Crystal & Space group & System & observed & Theory & Remark & Result \\
\hline
VTaO4 & Cmmm & -0.5% biaxial strain in the (100) plane & - & PBE & - & magnetic moment 0.33 μB/atom \\
HfV3O8 & C2/m, monoclinic & in the HfNb3O8 lattice & - & PBEsol & - & density of states within about 0.4 eV of the Fermi level 0.584 states/eV per atom; spin polarisation near the Fermi level 95.48 %; largest spin moment on one atom 1.157 μB \\
WMoO6 & P2_1, monoclinic & uniaxially strained by -3% along [010] & - & PBE0@PBE & - & calculated band gap 3.66 eV \\
PbAs2O6 & P-31m, trigonal & - & - & vdW-DF & - & shear modulus (Hill average) 46.74 GPa; Young's modulus (Hill average) 120.7 GPa; elastic constant C11 213.9 GPa; elastic constant C12 85.65 GPa; elastic constant C13 50.02 GPa \\
ZrSn2S3Se3 & - & sheet & - & HSEsol & - & calculated band gap 1.16 eV \\
InGaN2 & Pmn2_1, orthorhombic & - & In0.5Ga0.5N (alloy, wurtzite, P63mc): band gap 1.75 eV (film, 295 K, optical absorption) & PBEsol & - & calculated band gap 0.29 eV \\
ZrFeH2 & Cmmm, orthorhombic & - & - & TPSS & - & magnetic moment 0.23 μB/atom \\
MgZnTe2 & R3m, rhombohedral & uniaxially strained by -0.5% along [11-20] & - & MACE-MPA-0 (machine-learned potential) & - & volume 32.2 Å³/atom \\
2H-WSe2 & - & +1.5% biaxial (0001) strain at constant perpendicular cell length & unstrained WSe2 (P63/mmc): smallest direct gap 1.69 eV (0 K, reflectance of the A exciton) & PBE & - & calculated smallest direct gap 1.356 eV \\
FeIrP & Amm2, orthorhombic & - & - & PET-OMat-S (machine-learned potential) & - & volume 12.8 Å³/atom \\
AsTaSe4 & Cmmm & - & - & PBE & without LO-TO splitting & highest zone-center phonon 225 cm-1 \\
MnPdPtNi & Pmmm, orthorhombic & - & - & PBE & - & mean Fermi velocity 3.537 10⁵ m/s; largest spin moment on one atom 3.636 μB \\